{"formula": "monoclinic ScBiCa₂O₆", "sg": "#14", "xc": "evGW0", "calculated energy band gap [eV]": 4.58}
{"formula": "L12 AlZr₃(111) surface", "xc": "r2SCAN", "molecular H₂O adsorption energy (DFT, r2SCAN) [eV]": -0.85}
{"formula": "tetragonal zinc diphosphide", "case": "start: r²SCAN", "xc": "GW (G0W0@r2SCAN)", "calculated energy band gap [eV]": 2.26, "experimental value": "band gap 2.1 eV (single crystal, indirect gap)"}
{"formula": "orthorhombic BaCu₂SnSe₄ (copper barium tin selenide)", "sg": "#40", "case": "(010) surface plane", "xc": "r2SCAN", "remark": "from the mean of two faces 1.7 eV apart", "VBM depth below vacuum (semi-local functional) [eV]": 4.39, "electron affinity Eea calculated with a semilocal XC functional [eV]": 3.57}
{"formula": "MnNi4", "sg": "Cmmm", "xc": "r2SCAN+rVV10", "G [GPa]": 104, "elastic modulus (E) [GPa]": 266, "experimental value": "MnNi4 (alloy, Fm-3m): Young's modulus 191 GPa (nanoindentation)"}
{"formula": "Mg6GaGe2", "sg": "P-62m", "case": "(30-32) surface", "xc": "r2SCAN", "workfunction [eV]": 3.77}
{"formula": "vacancy-ordered double perovskite Rb2PdBr6", "sg": "Fm-3m", "case": "(110) surface", "xc": "r2SCAN+rVV10", "surface energy γ [J m⁻²]": 0.23}
{"formula": "rhombohedral AuSCN", "sg": "#160", "xc": "r2SCAN", "atomic volume [Å³ per atom]": 21.2}
{"formula": "monoclinic K₂TeSe₃", "sg": "#14", "xc": "HSE06", "calculated energy band gap [eV]": 2.55}
{"formula": "La4Ge2Bi", "sg": "I-42d", "xc": "r2SCAN+rVV10", "formation energy from the elements [eV per atom]": -1.02}
{"formula": "monoclinic In₇YLa₂₄O₄₈", "sg": "#8", "xc": "r2SCANh", "formation energy from the elements [eV per atom]": -3.29}
{"formula": "huntite-type YGa3(BO3)4", "sg": "R32", "xc": "r2SCAN", "mass per unit volume [g/cm3]": 4.62, "energy relative to competing phases [meV/atom]": 5, "cohesion energy [eV per atom]": 6.17}
{"formula": "Al4GeSb2Se", "sg": "I-42m", "xc": "r2SCAN+rVV10", "formation energy from the elements [eV per atom]": -0.30}
{"formula": "BeP2", "sg": "C2/c", "case": "Sb on P's site", "xc": "the study of a defect (r2SCAN, against HSE06's band edges)", "defect formation enthalpy at mid-gap EF under the growth conditions most favourable to the defect [eV]": 0.63}
{"formula": "YInO3", "sg": "Pnma", "xc": "HSE06", "calculated energy band gap [eV]": 4.34, "experimental value": "YInO3 (P63cm): band gap 3.8 eV (powder, diffuse reflectance edge)"}
{"formula": "rhombohedral Ta₂Zr₃C₅", "sg": "#166", "case": "beryllium in an interstitial position (Beᵢ)", "xc": "r2SCAN", "E_bind (single Be interstitial) [eV]": -2.69, "volume change on inserting one Be atom [Å3]": 8.9, "change in total magnetization of the cell upon insertion of one Be atom [Bohr magnetons]": 0.00}